compound, symmetry, case, functional, remark, theoretical min. direct gap [eV], experimental value
ordered Si₀.₅Ge₀.₅, "C2/c, No. 15", "(100)-oriented surface, 9.6 Å thick hydrogen-passivated film", GGA-PBEsol, -, 1.011, -
NaAuO₂, "C2/m, No. 12", -, PBE0@PBE, -, 3.924, -
LiBeP, "P4/nmm, No. 129", "(100)-oriented surface, d_slab = 9.0 Å", HSE06@PBE, -, 2.291, -
Rb₂SnF₆, "P3̄m1, No. 164", "(101̄0)-oriented surface, d_slab = 16.1 Å", GGA-PBE, -, 5.336, -
GeBi₂Te₄, "R3̄m, No. 166", "two-dimensional structure, number of layers: 2", HSE06, -, 0.980, bulk GeBi2Te4 (R-3m): band gap = 0.2 eV
SnGeO4, Cmmm, "(010) surface, 6.6 Å film", HSE06, -, 2.730, -
In5P3Sb2, R3m, "(11-20) surface, 6.5 Å film", PBE+D3(BJ), -, 0.622, -
ordered Hf₀.₅Zr₀.₅O₂, "Pc, No. 7", -, LDA, -, 4.104, -
Sn₃GeS₄Se₄, "P3m1, No. 156", -, GLLB-SC, -, 1.108, -
InGaSSe, "R3m, No. 160", "two-dimensional structure, number of layers: 2", PBE0@PBE, -, 2.694, -
InP, -, -, PBE0@PBE, -, 1.796, band gap = 1.42 eV (Varshni fit to 0 K)
MgZnO2, P3m1, "(11-20) surface, 6.5 Å film", r²SCAN, -, 2.741, "MgZnO2 (alloy, P63mc): band gap = 4.5 eV (film)"
K2MgCl4, I4/mmm, "(100) surface, 9.8 Å film", HSE06@PBE, -, 6.246, -
Cd2ZnS2Se, I-4m2, "(100) surface, 8.1 Å film", PBE0@PBE, -, 3.194, -
TiSi₂O₆, "C2/c, No. 15", -, GGA-PBEsol, -, 3.377, -
Na2BiSbO4, C2, "(100) surface, 5.9 Å film", GGA-PBE, -, 2.093, -
Al₄P₂AsSb, "R3m, No. 160", -, revPBE+D3(BJ), -, 0.767, -
BiSbS₂I₂, "Pmc2₁, No. 26", -, HSE06, -, 2.311, -
ordered AlAs₀.₄Sb₀.₆, "I4̄m2, No. 119", -, HSE06, -, 1.504, -
α-NaS, P-62m, "(10-10) surface, 17.6 Å film", GGA-PBE, -, 0.938, -
YAl₃N₄, "P3m1, No. 156", "(112̄0)-oriented surface, d_slab = 8.2 Å", HSE06, -, 3.155, -
HfO₂, "P4₂/nmc, No. 137", "(100)-oriented surface, d_slab = 5.4 Å", HSE03, -, 3.689, bulk HfO2 (phase not stated): smallest direct gap = 5.9 eV
ordered In₀.₅Al₀.₅N, "Pmc2₁, No. 26", -, r²SCAN, -, 1.820, "In0.5Al0.5N (alloy, wurtzite, P63mc): optical gap = 2.56 eV (film, sputtered on sapphire, degenerate n-type 10^20-10^21 cm-3, Burstein-Moss shifted)"
SnGeSSe₃, "Cm, No. 8", -, HSE06@PBE, -, 0.960, -
MoO₂Br₂, "Cc, No. 9", -, vdW-DF2, -, 0.893, -
KSnAs, "P6₃mc, No. 186", "(101̄0)-oriented surface, d_slab = 3.6 Å", HSEsol, -, 1.303, -
BiSb, "P2/m, No. 10", "(001)-oriented surface, d_slab = 6.4 Å", HSE06, "doubtful: the k-points may have missed a band edge, or a crossing of bands", 0.573, -
ordered Sb₂S₂.₅Se₀.₅, "Cm, No. 8", "two-dimensional structure, number of layers: 2", PBE+D3(BJ), -, 0.385, -
ordered W₀.₅Mo₀.₅S₂, "Cm, No. 8", -, MS2, -, 1.664, "W0.5Mo0.5S2 (alloy, P63/mmc): smallest direct gap = 1.85 eV (photoluminescence)"
ordered Ga₀.₅Al₀.₅N, "P3m1, No. 156", "(112̄0)-oriented surface, d_slab = 7.9 Å", HSE06@PBE, -, 3.288, -
r-BN, R3m, "sheet, 4 layers", optB86b-vdW, -, 4.248, "BN (hexagonal (h-BN), P63/mmc): smallest direct gap = 6.45 eV (film, doped, 300 K, photocurrent excitation spectroscopy)"
TiO₂(B), -, "(110)-oriented surface, d_slab = 3.6 Å", GGA-PBEsol, -, 3.212, "bulk TiO2 (anatase, I41/amd): smallest direct gap = 3.5 eV"